Within DFT (PBEsol), AlGa2NAs2 in Imm2, No. 44 is found to have a θD^el of 390.8 K.
Within DFT (PBEsol), ScAgO2 in P63/mmc (-1% biaxial strain in the (0001) plane) is found to have an out-of-plane strain normal to (0001) of 0.514 %.
Within SevenNet-0 (machine-learned potential), thallium cadmium zinc fluoride (Tl2CdZnF6) in P4/mmm, No. 123 (+2.4% biaxial strain in the (001) plane) is found to have a volume of 17.1 Å^3/atom.
HZO in Pmn2_1, No. 31 was studied in TM, where its ΔHf equals -3.56 eV/atom.
Within DFT (r2SCAN), intermetallic Ta10MoW in C2/m, No. 12 (+0.75% biaxial strain in the (001) plane) is found to have a volume of 17.7 Å^3/atom.
Within rev-vdW-DF2, Hf2SnSe4Te2 in P3m1 is found to have a volume of 27.8 Å^3/atom.
nitrogen in C2/c, No. 15 (at 8 GPa) was studied in HISS, where its calculated VBM–CBM gap equals 9.58 eV. Experimentally, N2 (Pa-3) has an optical gap of 8.5 eV (film, 6 K, VUV absorption).
Within HISS, lead tin sulfide (Pb2SnS3) in P2_1/m, No. 11 is found to have a calculated VBM–CBM gap of 0.39 eV.
Within HSE03, intermetallic Hf4RuCo in I422, No. 97 is found to have a lowest zone-center optical phonon frequency (negative if imaginary) of 63.34 1/cm.
Cs2ZrBr5I in I4mm, No. 107 was studied in DFT (PBEsol) (remark: without LO-TO splitting), where its ω_max(Γ) equals 225 1/cm.
scandium indium aluminum nitride (Sc2In2AlN5) in R-3m, No. 166 was studied in hybrid DFT (HSE06), where its calculated VBM–CBM gap equals 2.60 eV.
intermetallic CuSn2 in Fm-3m, No. 225 was studied in SevenNet-0 (machine-learned potential), where its lowest zone-center optical phonon frequency (negative if imaginary) equals 80.87 1/cm.
Within DFT (r2SCAN), NbAsP in C2/m, No. 12 (+3.6% shear strain between [001] and [010]) is found to have a strain energy per atom of 7.394 meV per atom and a stress in shear of 3.832 GPa.
Within DFT (PBEsol), intermetallic RhPt2Zn4 in I4/mmm, No. 139 (remark: without LO-TO splitting) is found to have an ω_max(Γ) of 256 1/cm.
Al4Te3S in Cm, No. 8 was studied in rVV10, where its bulk modulus K equals 26 GPa.
Within DFT (PBEsol), potassium rhodium selenide (KRhSe2) in R3m, No. 160 is found to have a θD^el of 270.2 K.